Task: estimate the rev-vdW-DF2 result for ScGeBiTe4 (space group R3m).
Answer: m_e* 0.50 m0

Task: estimate the DFT (LDA) result for TiSnS4 (space group Imma).
Answer: cell volume per atom 21 Å3/atom

Q: What does DFT-PBE give for TiNbN2 (space group Pmm2)?
A: The E_f is -1.3 eV/atom.

Experimentally, MgO (Fm-3m) has an ionisation energy of 6.7 eV (MIES).
Task: estimate the HSE06@PBE result for a h-magnesia(11-20) slab (5.2 Å thick film).
Answer: E_vac − E_VBM 6.6 eV

Q: What does DFT-PBEsol give for a RuCuAl4(11-20) slab (space group R-3m) (6.2 Å thick film)?
A: The D(E) averaged from about 0.2 eV below to about 0.2 eV above E_F is 0.652 states/eV per atom.

In the lab, Li7Sn2 (Cmmm) shows a = 9.8, b = 13.8, c = 4.75 Å (diffraction, on the paper's own axes).
Task: estimate the DFT-PBEsol result for Li7Sn2 (space group Cmmm).
Answer: lattice constant a 9.718 Å, b-axis length 13.67 Å and lattice parameter c 4.656 Å

Q: What does DFT-r2SCAN give for Lu2TaNbO8 (space group P2) (remark: doubtful: it includes the strain energy of another functional's geometry)?
A: The E_f is -3.5 eV/atom.

Task: estimate the DFT-PBEsol result for a neutral Cu vacancy (next to 4 Al, 2 Cu and 6 Ni) in Ni3Cu3Al2 (space group P-4m2) (32-atom cell).
Answer: mean outward relaxation of the nearest neighbours around the defect -0.027 Å and maximum host-atom displacement 0.051 Å

Task: estimate the DFT-PBEsol result for In2Ga3As5 (space group I-4m2).
Answer: lattice constant a 4.119 Å, lattice parameter c 29.23 Å, density 5.447 g/cm^3, average nearest-neighbor distance ⟨d_NN⟩ 2.499 Å and shortest nearest-neighbor distance 2.470 Å

Task: estimate the DFT-PBEsol result for L10 PdPt (space group P4/mmm).
Answer: cell volume per atom 15 Å3/atom

Q: What does PBE0@PBE give for a ferroelectric lithium tantalate(11-20) slab (10.3 Å thick film)?
A: The electron affinity (EA) is 2.3 eV.

Q: What does MACE-MPA-0 (machine-learned potential) give for a neutral H interstitial in HfTe2 (space group P-3m1) (27-atom cell, Hf-rich) (remark: doubtful: it includes the strain energy of another functional's geometry)?
A: The defect formation energy is 0.3 eV.

Q: What does RPBE give for the (100) surface of W2CoB2 (space group Immm) (6.3 Å film)?
A: The D(E) averaged from about 0.2 eV below to about 0.2 eV above E_F is 0.550 states/eV per atom.

Q: What does DFT-PBEsol give for a (010)-oriented film of CdHgZnTe3 (film thickness ca. 9 Å, Miller indices {100} in the underlying tetragonal lattice, S substitution at the outermost Te positions)?
A: The computed E_gap is 0.7 eV.

Q: What does DFT-PBE give for rubidium graphite (space group P6/mmm) (remark: doubtful)?
A: The D(E) averaged from about 0.4 eV below to about 0.4 eV above E_F is 0.208 states/eV per atom.

Q: What does DFT-r2SCAN give for an oxygen atom occupying a nitrogen lattice site (O_N) (next to 2 Hf and 4 Ti) in HfTi3N4 (space group C2/m) (doped with 6.25% oxygen)?
A: The D(E) averaged from about 0.4 eV below to about 0.4 eV above E_F is 0.391 states/eV per atom.

Task: estimate the PET-OMat-S (machine-learned potential) result for a gallium atom occupying a zinc lattice site (Ga_Zn) in sodium zinc antimonide (space group P4/nmm) (1 out of 8).
Answer: energy of substitution 0.2 eV

Q: What does DFT (LDA) give for a neutral oxygen interstitial defect (O_i) in Mo6InAs (space group Pm-3) (relative to the pure elements, supercell of 32 atoms) (remark: doubtful: it includes the strain energy of another functional's geometry)?
A: The defect formation energy is 0.3 eV.

Q: What does DFT-PBEsol give for the (001) surface plane of altaite (lead(II) telluride) (6.4 Å thick film)?
A: The surface energy per unit area is 0.2 J/m^2.

Q: What does MACE-MPA-0+D3(BJ) (machine-learned potential) give for a sheet of alpha-HgI2 (space group P42/nmc) (3 layers)?
A: The energy of cleavage is 0.2 J/m^2.

Task: estimate the DFT-r2SCAN result for Mg3ZnSe3S (space group Cm).
Answer: mean separation ⟨d⟩ between selenium and its 4 closest neighbors 2.533 Å and mean separation ⟨d⟩ between sulfur and its 4 closest neighbors 2.453 Å

Task: estimate the DFT-PBEsol result for the (110) surface of RuNi (space group P4/mmm) (10.9 Å film).
Answer: work function φ 5.0 eV

Q: What does DFT-PBEsol give for Mg substituting for Ti (site 1 of 2) in HfTiSi3Ge (space group Cm) (1 in 4)?
A: The D(E) averaged from about 0.4 eV below to about 0.4 eV above E_F is 0.257 states/eV per atom.

Q: What does DFT-r2SCAN give for an AlB2-type zirconium diboride(11-20) slab (9.4 Å thick film) (remark: doubtful: it includes the strain energy of another functional's geometry)?
A: The surface energy per unit area is 3.5 J/m^2.